HSE06+D3 predicts that BiAsS3 in No. 160 (keeping the BiAsSe3 lattice) has a calculated smallest direct gap of 1.331 eV.
PET-OMat-S (machine-learned potential) gives Zr2Fe2Ir4CoNi3Ga4 in No. 42 (remark: without LO-TO splitting) a highest zone-center phonon of 267 cm⁻¹.
PET-MAD-S 1.6 (machine-learned potential) gives Cu2HgGeSe3Te in Amm2 a volume of 24.6 Å³ per atom.
r2SCAN+D3(BJ) gives C8H6N2O2Te4 in No. 2 a volume of 14.6 Å³ per atom.
r²SCAN predicts that C28H14O6 in No. 14 (under 4 GPa) has an electron effective mass of 1.81 electron masses.
r²SCAN gives Cu2SnTe3 in No. 36 (biaxially strained by -2% in the (001) plane) a longest distance from Te to its first shell of neighbours of 2.880 Å and a strain normal to the (001) plane of 1.218 %.
r2SCAN+rVV10 predicts that SnGeSe3 in No. 162 has a bulk modulus of 31 GPa.
r2SCAN+SOC predicts that BaIrPtO6 in No. 149 (biaxially strained by +0.5% in the (0001) plane) has a magnetic moment of 0.29 μB per atom.
SevenNet-0 (machine-learned potential) gives InCuFe2S4 in No. 121 (biaxially strained by +1.5% in the (001) plane) a volume of 20.7 Å³ per atom.
GAM predicts that Sb5Ga3N4As4 in No. 160 (remark: doubtful: it includes the strain energy of another functional's geometry) has a formation energy of 0.43 eV per atom.
MS-B86bl gives IrSn in No. 166 (remark: doubtful: it includes the strain energy of another functional's geometry) an energy relative to the Cmcm structure of 325.6 meV/atom.
r²SCAN gives TaIr5 in No. 12 an elastic Debye temperature of 416.0 K.
HSE12 predicts that ordered Hf0.5Zr1.5MoSi2 in No. 38 (biaxially strained by -2% in the (001) plane) has a volume of 16.3 Å³ per atom.
r²SCAN gives V2MoO8 in No. 12 (remark: doubtful: the gap is so narrow that the bands may be crossed or inverted) a calculated smallest direct gap of 1.086 eV.
PBEsol gives Ag2MgGeS2Se2 in Fmm2 a formation energy of -0.47 eV per atom.
rSCAN gives OsO4 in I-42m (at 1 GPa) an electron effective mass of 1.86 electron masses.
WC gives MnIrNiAl in No. 47 a density of states within about 0.2 eV of the Fermi level of 0.430 states/eV per atom, a mean Fermi velocity of 4.155 10⁵ m/s, a spin polarisation near the Fermi level of 10.25 % and a largest spin moment on one atom of 3.305 μB.
r²SCAN predicts that Na5InF8 in No. 166 (initially R-3m) has a volume of 14.6 Å³ per atom.
PBEsol gives Hf3ZrSb2As2 in P-3m1 a volume of 21.3 Å³ per atom.
PBEsol predicts that Al5N3Sb2 in No. 139 (remark: doubtful) has a density of states within about 0.2 eV of the Fermi level of 0.383 states/eV per atom.
SCAN predicts that Co2Ga2Ge in No. 164 has a density of states within about 0.2 eV of the Fermi level of 0.638 states/eV per atom.
r²SCAN gives Ag3Rh3Ni6Al4 in No. 8 a bulk modulus of 176 GPa.
LDA (VWN) predicts that BeCdSnO4 in No. 82 has a calculated smallest direct gap of 1.598 eV.
PBEsol gives Rb2KAg3Sb2 in No. 166 a lowest optical phonon at the zone centre (negative if imaginary) of 47.20 cm⁻¹, a mean electronic relative permittivity of 8.357 and a long-wavelength refractive index (mean over directions) of 2.891.
LDA gives Mo4Co4SiGe3 in P-43m a magnetic moment of 0.24 μB per atom.
PET-OMat-S (machine-learned potential) predicts that Cu2MnSiSSe3 in Cm has a volume of 21.1 Å³ per atom.
r²SCAN predicts that ordered W0.75Mo0.25O3 in No. 25 has a calculated smallest direct gap of 0.674 eV.
HSE06 predicts that Mg2CoAl in No. 194 (keeping the Mg2PtAl lattice) has a density of states within about 0.2 eV of the Fermi level of 0.584 states/eV per atom, a shear modulus (Hill average) of 24.70 GPa, a Young's modulus (Hill average) of 64.51 GPa, an elastic constant C11 of 95.09 GPa, an elastic constant C12 of 51.27 GPa and an elastic constant C13 of 41.25 GPa.
LDA gives C4H2N4S4 in No. 15 (under 4.5 GPa) a volume of 11.2 Å³ per atom. As measured, C4H2N4S4 (C2/c) at ambient pressure has a volume of 15.05 Å³/atom (291 K, diffraction).
MS1 predicts that RuPdAs in F-43m has a density of states within about 0.2 eV of the Fermi level of 0.401 states/eV per atom and a mean Fermi velocity of 7.208 10⁵ m/s.
evGW0@r2SCAN gives ordered CaS0.8Se0.2 in No. 12 a calculated smallest direct gap of 4.919 eV.
r²SCAN gives CoNi3GeSi3 in No. 6 a density of 6.710 g/cm³, a mean distance to the nearest neighbour of 2.273 Å, a lattice constant a of 5.198 Å, a lattice constant b of 3.258 Å, a lattice constant c of 5.727 Å and a β of the conventional cell of 90.20 °.